DFT results

At the DFT-PBEsol level, a sheet of In2GaSe4 (remark: doubtful) shows a work function Φ of 4.13 eV.

Measurements on Y2C (R-3m) find a work function of 2.9 eV (polycrystal, photoelectron spectroscopy). At the DFT-PBEsol level, anti-CdCl2-type diyttrium carbide (11-20) (8.9 Å film) shows a work function Φ of 2.76 eV.